Calculated properties

## CuO (101) surface in P42/mmc, film thickness 10.1 Å
vdW-DF2 results
remark: doubtful: it includes the strain energy of another functional's geometry
surface energy: 0.73 J/m2

## ZrSnN2Cl2 in C2/m
LAK results
effective mass of electrons: 0.67 m_0

## As2Se3, I substituting for Se (site 1 of 3) in a sheet, 5.56% I
DFT-LDA results
remark: doubtful
work function Φ: 4.56 eV

## gamma-MoC in P-6m2, (11-20) surface, 7.2 Å film
GGA-PBEsol results
mean nearest-neighbor separation: 2.102 Å
extent of the slab's atomic coordinates along the surface normal: 5.597 Å
minimum atomic pair distance r_min: 2.020 Å

## Fe in Fm-3m, substitutional Cu (Cu_{Fe}), 1/27 substitution
MACE-MPA-0 (machine-learned potential) results
energy of substitution: 0.42 eV

## GeSSe in P2/m, 2D sheet, 1-layer
GGA-PBEsol results
N(E) within ~0.2 eV of E_F: 0.166 states/eV per atom

## B1 PbS, As on the S site (As_{S}), 1/16 substitution
DFT-LDA results
remark: doubtful: it includes the strain energy of another functional's geometry
energy of substitution: 1.68 eV

## B20 NiSi in P213
GGA-PBEsol results
V/N: 11.2 Å^3/atom
measured: NiSi (Pnma): volume = 12.15 Å³/atom (diffraction)

## Ti2PdZn (110) surface in P4/mmm, film thickness 6.8 Å
PET-OMAD-S (machine-learned potential) results
surface energy: 1.73 J/m2

## cubic BAs in F-43m, (110) surface, 15.3 Å film
r²SCAN results
computed band-gap energy: 0.52 eV
measured: BAs (cubic, F-43m): band gap = 2.1 eV (single crystal, (110) face, approximate, interior of cleaved surface, p-type, possible tip-induced band bending, scanning tunnelling spectroscopy)

## Al2In2GaAs2Sb3 in Pm
GGA-PBEsol results
V/N: 28.6 Å^3/atom

## dhcp Al (10-10) surface, film thickness 7.4 Å
PET-OMAD-S (machine-learned potential) results
surface energy: 0.97 J/m2
measured: Al (Fm-3m): mean surface energy = 1.08 J/m² (solid at melting point)